DFT results

## CsCl-type ScAg
PBE results
electronic density of states near the Fermi level (within about 0.2 eV): 0.854 states/eV per atom
intraband plasma frequency ωp (isotropic average): 4.798 eV
⟨ρλ⟩ (orientational average): 10.77 10⁻¹⁶ Ω m²

## CdIrSi3 (cadmium iridium silicide) (space group I4mm, No. 107)
AM05 results
electronic density of states near the Fermi level (within about 0.2 eV): 0.382 states/eV per atom

## RuO2 (space group P42/mnm), +1% uniaxial strain along [001], other dimensions held
WC results
electronic density of states near the Fermi level (within about 0.2 eV): 0.558 states/eV per atom
E_strained − E_unstrained: 1.910 meV atom⁻¹
uniaxial stress σ (positive in tension): 5.759 GPa

## WC-type hafnium monosulfide
PBEsol results
electronic density of states near the Fermi level (within about 0.2 eV): 0.065 states/eV per atom
Hill shear modulus: 103.3 GPa
Hill Young's modulus EH: 257.2 GPa
C11: 254.9 GPa
C12: 105.4 GPa
C13: 123.3 GPa

## nickeline (nickel arsenide)
r2SCAN results
electronic density of states near the Fermi level (within about 0.2 eV): 0.495 states/eV per atom
average Fermi velocity: 5.858 10⁵ m/s

## VZrTi2N2 (vanadium zirconium titanium nitride) (space group Amm2, No. 38)
LAK results
electronic density of states near the Fermi level (within about 0.2 eV): 0.502 states/eV per atom

## NbCu (space group I41/amd)
WC results
electronic density of states near the Fermi level (within about 0.2 eV): 1.092 states/eV per atom
average Fermi velocity: 2.872 10⁵ m/s

## intermetallic NiCuAl2 (space group P-6m2, No. 187)
LDA results
electronic density of states near the Fermi level (within about 0.2 eV): 0.367 states/eV per atom

## AlRu (space group P63/mmc), on the lattice of AlCu
r2SCAN results
electronic density of states near the Fermi level (within about 0.2 eV): 0.716 states/eV per atom
average Fermi velocity: 4.660 10⁵ m/s
Hill shear modulus: 117.6 GPa
Hill Young's modulus EH: 305.4 GPa
C11: 430.6 GPa
C12: 184.8 GPa
lab value: unstrained AlRu (Pm-3m): shear modulus 106 GPa (polycrystal, experimental column of Table 8), Young's modulus 271 GPa (polycrystal, experimental column of Table 8)

## B11 ZrAg (space group P4/nmm, No. 129), P = 12 GPa
optB88-vdW results
electronic density of states near the Fermi level (within about 0.2 eV): 0.522 states/eV per atom
average Fermi velocity: 5.361 10⁵ m/s

## YGa2 (space group P6/mmm), +2.4% biaxial strain in the (0001) plane
r2SCAN results
electronic density of states near the Fermi level (within about 0.2 eV): 0.459 states/eV per atom
average Fermi velocity: 6.229 10⁵ m/s
intraband plasma frequency ωp (isotropic average): 5.045 eV
basal-plane Drude plasma energy ħω_p: 4.947 eV
c-axis Drude plasma frequency: 5.236 eV
⟨ρλ⟩ (orientational average): 12.91 10⁻¹⁶ Ω m²

## WMo (space group P4/nmm)
AM05 results
electronic density of states near the Fermi level (within about 0.2 eV): 0.511 states/eV per atom
average Fermi velocity: 5.341 10⁵ m/s